First-principles data

Q: What does r2SCAN meta-GGA give for scandium aluminum nitride (ScAl$_5$N$_6$) (P$\bar{4}$m2)?
A: The unit-cell edge length a is 3.143 Å, the unit-cell parameter c is 13.41 Å, the ρ$_{calc}$ is 3.308 g/cm^3 and the mean NN distance is 1.916 Å.

Task: estimate the DFT (PBEsol) result for tungsten molybdenum germanide (WMoGe$_4$) (Cmmm).
Answer: V/N 14.9 Å^3/atom

Task: estimate the r2SCAN+SOC result for HfPt$_2$Ga intermetallic (P6$_3$/mmc).
Answer: V/N 16.9 Å^3/atom

Q: What does HSEsol give for Sn$_2$GeSTe$_2$ (P3m1)?
A: The calculated minimum direct band gap is 0.658 eV.

When MgTiO3 (R-3) is measured, the highest zone-centre phonon is 714 cm⁻¹ (powder, 293 K, Raman spectroscopy).
Task: estimate the DFT (PBEsol) result for magnesium titanium oxide (MgTiO$_3$) (C2/m) (remark: without LO-TO splitting).
Answer: ω$_{max}$(Γ) 838 cm-1

Q: What does r2SCAN meta-GGA give for cobalt hafnium silicide (Co$_2$HfSi$_2$) (I4/mmm)?
A: The DOS within ~0.2 eV of E$_F$ is 0.428 states/eV per atom.

When Sc2Se3 (Fddd) is measured, the band gap is 2.13 eV.
Q: What does DFT-LDA give for Sc2Se3 (C2/c)?
A: The calculated minimum direct band gap is 0.558 eV.

Q: What does r2SCAN meta-GGA give for BaSrAl$_2$Ga$_2$O$_8$ (P$\bar{3}$) ((0001) biaxial strain, ε = -0.5%)?
A: The static dielectric constant is 12.8.